Calculated properties

ilmenite-type cobalt titanate by BLYP -> highest phonon frequency as q → 0 including the nonanalytic term 658 cm^-1
antifluorite sodium sulfide in No. 225 by DFT (PBEsol) -> calculated lowest direct bandgap 2.42 eV
perovskite barium zirconium sulfide by MS2 -> formation energy per atom -2.02 eV atom⁻¹
zircon-type terbium phosphate by rev-vdW-DF2 -> volume 12.2 Å³ per atom; vs experimental value: volume 12.13 Å³/atom (diffraction)
orthorhombic calcium metagermanate perovskite by r2SCAN, at 300 K with vibrations -> volume 10.5 Å³ per atom; vs experimental value: volume 10.32 Å³/atom (diffraction)
cyanospinel potassium tetracyanocadmate by optB88-vdW -> volume 23.8 Å³ per atom; vs experimental value: volume 24.06 Å³/atom (diffraction)
Ru4LaP12 in No. 204 by SCAN -> formation energy per atom -0.76 eV atom⁻¹
CdCl2-type manganese(II) chloride by hybrid DFT (HSE06) -> calculated lowest direct bandgap 5.29 eV
potassium lead chloride (KPb2Cl5) in No. 14 by r2SCAN0 (remark: it relaxed far from the starting structure; the highest polar mode's) -> frequency of the q = 0 transverse optical mode 220 cm^-1
iron orthosilicate olivine by AM05 (remark: in its own antiferromagnetic order) -> magnetization M 0.00 Bohr magnetons per atom
Cu12Sb4S13 tetrahedrite by LAK -> lattice parameter a 10.549 angstrom; vs experimental value: a = 10.34 Å (tetrahedrite)
α-phosphorus sesquisulfide by r2SCAN+rVV10 -> energy of cohesion 3.50 eV atom⁻¹
α-MoSi2 in I4/mmm by HSEsol -> C33 576 GPa, C44 230 GPa, C66 219 GPa; vs experimental value: C33 514.5 GPa, C44 204.2 GPa, C66 200 GPa (C11b, single crystal, 0 K values)
3C-silicon carbide by vdW-DF-cx -> formation energy per atom -0.28 eV atom⁻¹; vs experimental value: formation enthalpy -65.3 kJ/mol (β, cubic, 298 K)
KTP-type rubidium titanyl arsenate by revPBE -> high-frequency dielectric constant 3.69
CdEuGeS4 in No. 40 by DFT (PBEsol) -> formation energy per atom -1.00 eV atom⁻¹
K3CdB5O10 in P21/c by optB86b-vdW -> formation energy per atom -2.35 eV atom⁻¹
γ-CsPbI3 in Pnma by hybrid DFT (HSE06) -> calculated band-gap energy 2.30 eV
neodymium zirconate (Nd2Zr2O7) in No. 227 by hybrid DFT (HSE06) -> θ_Debye 536 K; vs experimental value: Debye temperature 514 K (pyrochlore, powder, calorimetric, heat capacity)
half-Heusler zirconium nickel tin in No. 216 by DFT (PBE) -> volume 19.4 Å³ per atom; vs experimental value: volume 18.91 Å³/atom (diffraction)
cubic lanthanum dihydride by DFT (PBEsol) -> lattice parameter a 5.594 angstrom; vs experimental value: a = 5.667 Å (fluorite, X-ray diffraction)
cubic tantalum nitride by rVV10 -> lattice parameter a 4.456 angstrom; vs experimental value: a = 4.336 Å (δ, NaCl type, 298 K)
orthorhombic La4310 in No. 64 by DFT (PBE) -> local spin moment on Ni 0.97 μB
Ca2ZnSi2O7 in P-421m by RPBE -> high-frequency dielectric constant 2.99
Pb2NbO8Se2Cl in No. 4 by BEEF-vdW -> lattice parameter a 8.905 angstrom, lattice constant b 5.524 angstrom, c lattice constant 11.048 angstrom, unit-cell angle β 112.69 degrees
carbon (C) in No. 227 by r2SCAN0 (remark: without LO-TO splitting) -> top zone-centre optical mode 1390 cm^-1; vs experimental value: highest zone-centre phonon 1332 cm⁻¹ (diamond, single crystal, Raman)
K2AgVS4 in Fddd by rev-vdW-DF2 -> volume 25.4 Å³ per atom; vs experimental value: volume 26.18 Å³/atom (diffraction)
A15 GaCr3 by PBE+D3 -> magnetization M 0.00 Bohr magnetons per atom
CdCeCsSe3 in No. 63 by optB88-vdW -> local spin moment on Ce 1.00 μB
molybdenum oxydichloride (MoOCl2) in No. 12 by hybrid DFT (HSE06) -> formation energy per atom -1.35 eV atom⁻¹; vs experimental value: formation enthalpy -126 kcal/mol (298 K)
pyrochlore yttrium dititanate by r2SCAN0 -> orientation-averaged shear modulus G 120 GPa, isotropic Young's modulus 305 GPa, Poisson's ratio (polycrystalline average) 0.268, C11 390 GPa, C12 133 GPa, C13 133 GPa; vs experimental value: C11 329.5 GPa (single crystal, resonant ultrasound spectroscopy)
PbFeO(BO3) in Pnma by DFT (PBE) -> calculated band-gap energy 0.51 eV